First-principles data

r2SCAN+rVV10 gives palladium cobalt oxide delafossite an effective isotropic shear modulus μ of 97.0 GPa, an isotropic modulus of elasticity E of 256 GPa, an orientation-averaged Poisson's ratio of 0.320, an elastic modulus C11 of 360 GPa, an elastic modulus C12 of 137 GPa and an elastic modulus C13 of 146 GPa.
DFT-LDA gives 2H-molybdenum(IV) selenide (P6_3/mmc, no. 194) an effective isotropic shear modulus μ of 40.1 GPa, an isotropic modulus of elasticity E of 96.2 GPa, an orientation-averaged Poisson's ratio of 0.201, an elastic modulus C11 of 196 GPa, an elastic modulus C12 of 45.0 GPa and an elastic modulus C13 of 13.2 GPa. As measured, it has a C11 of 191 GPa (single crystal, micro-Brillouin light scattering) and a C12 of 49 GPa (single crystal, micro-Brillouin light scattering).
vdW-DF-cx gives post-perovskite calcium iridate an effective isotropic shear modulus μ of 76.6 GPa, an isotropic modulus of elasticity E of 200 GPa, an orientation-averaged Poisson's ratio of 0.308, an elastic modulus C11 of 387 GPa, an elastic modulus C12 of 106 GPa and an elastic modulus C13 of 81.7 GPa.
BLYP gives alpha-MoSi2 (I4/mmm) an effective isotropic shear modulus μ of 152 GPa, an isotropic modulus of elasticity E of 352 GPa, an orientation-averaged Poisson's ratio of 0.156, an elastic modulus C11 of 343 GPa, an elastic modulus C12 of 80.2 GPa and an elastic modulus C13 of 70.2 GPa. In experiments on it, the shear modulus is 164.8 GPa (tetragonal, sample density 5.991 g/cm3, about 96% dense), the Young's modulus is 440 GPa (at room temperature), the Poisson's ratio is 0.165 (tetragonal), the C11 is 417 GPa, the C12 is 115 GPa (C11b, single crystal, 0 K values) and the C13 is 87.5 GPa (C11b, single crystal, 0 K values).
OFR2 gives NaCl-type ytterbium monoarsenide an effective isotropic shear modulus μ of 36.6 GPa, an isotropic modulus of elasticity E of 92.7 GPa, an orientation-averaged Poisson's ratio of 0.267, an elastic modulus C11 of 167 GPa, an elastic modulus C12 of 15.8 GPa and an elastic modulus C13 of 15.8 GPa. When it is measured, the C11 is 250.5 GPa (NaCl structure, single crystal, Brillouin scattering) and the C12 is 147.8 GPa (NaCl structure, single crystal, Brillouin scattering).
OFR2 predicts that B1 strontium monotelluride has an effective isotropic shear modulus μ of 22.9 GPa, an isotropic modulus of elasticity E of 56.8 GPa, an orientation-averaged Poisson's ratio of 0.242, an elastic modulus C11 of 88.3 GPa, an elastic modulus C12 of 10.8 GPa and an elastic modulus C13 of 10.8 GPa.
vdW-DF3-opt2 predicts that zinc-blende BP (F-43m) has an effective isotropic shear modulus μ of 162 GPa, an isotropic modulus of elasticity E of 367 GPa, an orientation-averaged Poisson's ratio of 0.129, an elastic modulus C11 of 342 GPa, an elastic modulus C12 of 76.7 GPa and an elastic modulus C13 of 76.7 GPa. Measurements on it find a shear modulus of 136 GPa, a Young's modulus of 362 GPa (polycrystal, nanoindentation), a Poisson's ratio of 0.19, a C11 of 315 GPa (zincblende) and a C12 of 83 GPa (single crystal, picosecond interferometry at room temperature).
BEEF-vdW predicts that niobium iron antimonide half-Heusler has an effective isotropic shear modulus μ of 79.0 GPa, an isotropic modulus of elasticity E of 204 GPa, an orientation-averaged Poisson's ratio of 0.289, an elastic modulus C11 of 303 GPa, an elastic modulus C12 of 89.6 GPa and an elastic modulus C13 of 89.6 GPa.